DFT results

formula, space group, system, measured, functional, result
monoclinic AlGa₂YN₄, Pm, -, -, LDA, V/N 12.3 Å³/atom
tetragonal MnDy₂SrO₅, P4/mbm, -, -, PBE+U, lattice parameter a 6.516 Å; unit-cell edge length c 5.673 Å
Sr2TiPbO6, P4/mmm, on the lattice of Ba2TiPbO6, -, PBE, calculated electronic band gap 0.00 eV
osbornite (TiN), -, +0.75% uniaxial deformation along [110], unstrained TiN (Fm-3m): volume 9.49 Å³/atom (diffraction), PBE, V/N 9.6 Å³/atom